When Zr11N12 in P-31m is calculated with r2SCAN, the calculated E_g is 0.00 eV. We ran r2SCAN on rhombohedral Co3 Si5 in R-3m and found that its calculated E_g is 0.00 eV. We ran HSE06 on inverse spinel Zn2SnO4 in P4122 and found that its calculated E_g is 3.30 eV. We ran r2SCAN on La2AlRhO6 in R-3 and found that its calculated E_g is 2.03 eV. We ran r2SCAN on orthorhombic O3 Pb1 Tc1 in C2221 and found that its calculated E_g is 1.34 eV. When orthorhombic Cl3 Ge1 Rb1 in Pna21 is calculated with HSE06, the calculated E_g is 3.27 eV. Measurements on Cl3 Ge1 Rb1 (P21/m) find an optical gap of 3.9 eV (powder, UV-visible absorption edge). We ran HSE06 on LiScU2O4Cl8 in P-1 and found that its calculated E_g is 3.24 eV. When tetragonal Fe1 Pt2 Zn1 in I4/mmm is calculated with r2SCAN, the calculated E_g is 0.00 eV. When orthorhombic Ac1 O4 Ta1 in Pnma is calculated with HSE06, the calculated E_g is 4.86 eV. We ran HSE06 on Li3SrMnN3 in R-3 and found that its calculated E_g is 2.67 eV. Experiment gives it a band gap of 1.11 eV (powder, diffuse reflectance). We ran r2SCAN+U on monoclinic Mg3 Ni1 O4 in Cm and found that its calculated E_g is 2.83 eV. When TlInS2-III is calculated with evGW0, the calculated E_g is 1.19 eV. As measured, TlInS2 (C2/c) has a band gap of 2.2 eV (indirect). We ran HSE06 on orthorhombic Al4 C1 O4 in Cmc21 and found that its calculated E_g is 4.73 eV. When tetragonal Be5 Cu1 O6 in P42/mmc is calculated with r2SCAN+U, the calculated E_g is 1.89 eV. When monoclinic N2 Ti1 Zn1 in P21 is calculated with HSE06, the calculated E_g is 2.61 eV. When orthorhombic Mg1 O5 Zn4 in Pna21 is calculated with HSE06, the calculated E_g is 2.97 eV. In the lab, Zn0.8Mg0.2O (alloy, wurtzite, P63mc) shows an optical gap of 3.75 eV (film, 300 K, nominal composition, Mg fraction 0.1725 by EDX, Tauc plot of absorption). We ran HSE06 on monoclinic Ga15 N16 Ru1 in Cm and found that its calculated E_g is 1.41 eV. When tetragonal In3 N2 Ni7 Pt4 Zn2 in P4/mmm is calculated with r2SCAN, the calculated E_g is 0.00 eV. We ran HSE06 on tetragonal Al1 Ga4 N5 in I-4 and found that its calculated E_g is 3.54 eV. Measurements on Al0.2Ga0.8N (alloy, P63mc) find a band gap of 3.81 eV (film, photoluminescence peak). When monoclinic As2 Ir4 Si3 Te3 in Pc is calculated with DD-r2SCANH with spin-orbit coupling, the calculated E_g is 0.98 eV. When Ti6Si8SbSe in Imm2 is calculated with r2SCAN, the calculated E_g is 0.00 eV. We ran HSE06 on B4AsP3 in P63mc and found that its calculated E_g is 1.58 eV. We ran r2SCAN+rVV10 on triclinic Bi2 Mn4 O17 in P-1 and found that its calculated E_g is 1.47 eV. We ran HSE06 on tetragonal Ba1 Cu1 F1 Se1 in P4/nmm and found that its calculated E_g is 2.61 eV. In the lab, it shows a band gap of 3.0 eV (optical measurement). We ran HSE06+D3 on tetragonal Al2 As2 Cs1 Ga1 Te2 in I-4m2 and found that its calculated E_g is 1.73 eV. We ran HSE06 on Ca3N26 in P-1 and found that its calculated E_g is 0.00 eV. We ran HSE06 on monoclinic Au1 La1 N2 in P2/m and found that its calculated E_g is 0.00 eV. We ran HSE06 on Sr6Mg2Sb2Te5 in R-3m and found that its calculated E_g is 1.78 eV. When AsTeS2 in P1 is calculated with HSE06, the calculated E_g is 1.51 eV. We ran HSE06 on Pb15TcO16 in P4mm and found that its calculated E_g is 0.78 eV. We ran r2SCANh on weberite-type La3TaO7 and found that its calculated E_g is 4.86 eV. Experimentally, La3TaO7 (Cmcm) has a band gap of 4.6 eV (orthorhombic weberite). When monoclinic Cd2 Ga1 Ge2 Li5 O10 in P21 is calculated with r2SCAN, the calculated E_g is 3.04 eV.